When PtY2Se2 (R-3m) is calculated with r2SCAN+rVV10, the mean atomic volume is 28 Å3/atom.

When Tb3LiGeTe3 (Pm-3m) is calculated with r²SCAN, the mean atomic volume is 28 Å3/atom.

When CrMgF6 (R-3) is calculated with r2SCAN+U, the mean atomic volume is 12 Å3/atom. Experimentally, it has a volume of 12.29 Å³/atom (diffraction).

When Bi2LaLi3 (P-3m1) is calculated with r²SCAN, the mean atomic volume is 25 Å3/atom. Measurements on it find a volume of 24.06 Å³/atom (200 K, diffraction).

We ran r²SCAN on TaH2 (Fm-3m) and found that its mean atomic volume is 8 Å3/atom.

When WOI3 (Immm) is calculated with r²SCAN, the mean atomic volume is 32 Å3/atom.

We ran GGA-PBEsol on KIr2P2 (I4/mmm) and found that its mean atomic volume is 20 Å3/atom.

When Cu3TaTe4 (P-43m) is calculated with r2SCAN+rVV10, the mean atomic volume is 26 Å3/atom.